Calculated properties

We ran r2SCAN+D3(BJ)-ATM on the (010) facet of beta-TaNO (10.1 Å slab) and found that its calculated band gap is 0.92 eV. As measured, bulk TaNO (P21/c) has a band gap of 2.25 eV (powder, optical).
We ran LDA on Hf1 O12 Sr4 Ti1 Zr2 (P4/m) and found that its calculated band gap is 2.75 eV.
We ran LDA on the (10-10) surface of MgZnO2 (R-3m) (5.3 Å film) and found that its calculated band gap is 0.92 eV. Measurements on Mg0.5Zn0.5O (alloy) find a band gap of 4.5 eV (film, metastable solid solution).
We ran HSE06@PBE on a sheet of 2H-SnS2 (P-3m1) (2 layers) and found that its calculated band gap is 2.30 eV. Experiment gives SnS2 (P-3m1) a band gap of 2.27 eV (monolayer).
When a two-dimensional crystal of Sb2 Se1 Te2 (R3m) (3 ML) is calculated with r2SCAN+D3(BJ), the calculated band gap is 0.19 eV. Experiment gives bulk Sb2 Se1 Te2 (alloy, R-3m) a band gap of 0.42 eV (98 K, FTIR).
When the (112̄0) facet of O2 Sr1 Zr1 (R3m) (3.6 Å slab) is calculated with LDA, the calculated band gap is 0.00 eV.
We ran HSE06@PBE on Ge2 Sb2 Se5 (P3̄m1) and found that its calculated band gap is 0.45 eV.
When the (111) facet of Au (Fm3̄m) (18.8 Å slab) is calculated with PBE+D3(BJ), the calculated band gap is 0.00 eV. Experimentally, bulk Au (Fm-3m) has a band gap of 0 eV (a metal, no gap).
We ran HSE06@PBE on a (112̄0)-oriented slab of Ca1 Pb1 Te2 (around 9 Å thick, {110} surface in the parent cubic setting) and found that its calculated band gap is 1.97 eV.
We ran PBE+D2 on a (0001)-oriented slab of Mn3 Sn1 (around 8 Å in thickness) and found that its calculated band gap is 0.00 eV.
We ran PBE on the (010) facet of Ni2 Pt1 (P2₁/m) (4.0 Å slab) and found that its calculated band gap is 0.00 eV.
When Al2 As2 Ga3 In1 Sb4 (C2) is calculated with LDA, the calculated band gap is 0.00 eV.
We ran HSE06 on the (112̄0) facet of wurtzite BeTe (12.0 Å slab) and found that its calculated band gap is 3.03 eV. In the lab, bulk BeTe (F-43m) shows a band gap of 2.8 eV.
When the (110) facet of Ag1 Cu1 In4 (Cmme) (7.0 Å slab) is calculated with optB88-vdW, the calculated band gap is 0.00 eV.
When CdGa2O4 (R3m) is calculated with PBEsol, the calculated band gap is 1.46 eV. Experiment gives CdGa2O4 (Fd-3m) a band gap of 3.5 eV (powder, diffuse reflectance).
We ran HSE06@PBE on the (110) surface of GaPO4 (C2221) (4.8 Å film) and found that its calculated band gap is 6.43 eV. In the lab, bulk GaPO4 (P3121) shows a band gap of 7.1 eV.
When a sheet of ZnCl2 (P42/nmc) (5 layers) is calculated with HSE06@PBE, the calculated band gap is 5.34 eV.
When a two-dimensional crystal of α-TeI (1 monolayer) is calculated with PBE0@PBE, the calculated band gap is 2.21 eV. When bulk TeI (α, P-1) is measured, the optical gap is 1.32 eV (optical).
We ran LDA on PtPdSe3Te (P21) and found that its calculated band gap is 0.00 eV.
When ordered MoAs₀.₅P₀.₅ (Pmn2₁) is calculated with r²SCAN, the calculated band gap is 0.00 eV.
When TiGeSi2N4O2 (P1) is calculated with PBE, the calculated band gap is 2.59 eV.
When the (112̄0) facet of ordered CdSe₀.₅Te₀.₅ (R3m) (6.7 Å slab) is calculated with PBE, the calculated band gap is 1.46 eV.
When the (110) facet of NaCl-type TlI (10.1 Å slab) is calculated with PBE0@PBE, the calculated band gap is 4.04 eV. In the lab, bulk TlI (Cmcm) shows a band gap of 2.8 eV.
When the (11-20) surface of ferroelectric LiNbO3 (R3c) (7.7 Å film) is calculated with HSE06@PBE, the calculated band gap is 4.81 eV. Experimentally, bulk LiNbO3 (R3c) has an optical gap of 3.7 eV (298 K).
We ran PBEsol on the (010) facet of Be1 Hg1 Te3 Zn1 (Cm) (4.3 Å slab) and found that its calculated band gap is 1.85 eV.
We ran PBEsol on the (11-20) surface of MgPbSSe (R3m) (4.0 Å film) and found that its calculated band gap is 2.34 eV.
We ran HSE06@PBE on the (001) surface of rutile-type ZrO2 (P42/mnm) (8.2 Å film) and found that its calculated band gap is 4.98 eV. Experimentally, ZrO2 (phase not stated) has a band gap of 5.8 eV (gate oxide).
We ran PBE0@PBE on WS2 (P63/mmc) and found that its calculated band gap is 2.00 eV. When WS2 (P63/mmc) is measured, the band gap is 1.35 eV (indirect).
We ran revPBE on Sr3ZrHfSnO9 (Amm2) and found that its calculated band gap is 4.13 eV.
When a sheet of WMoS4 (C2/m) (2 layers) is calculated with PBE, the calculated band gap is 1.23 eV. In experiments on WMoS4 (alloy, P63/mmc), the band gap is 2.2 eV (1 layer, 300 K, scanning tunnelling spectroscopy).
We ran PBE on 3C-SiC (F4̄3m) and found that its calculated band gap is 1.37 eV. Experimentally, it has a band gap of 2.2 eV (β (cubic, diamond-type)).
We ran r²SCAN on Co2 Ni2 Pd1 (I4mm) and found that its calculated band gap is 0.00 eV.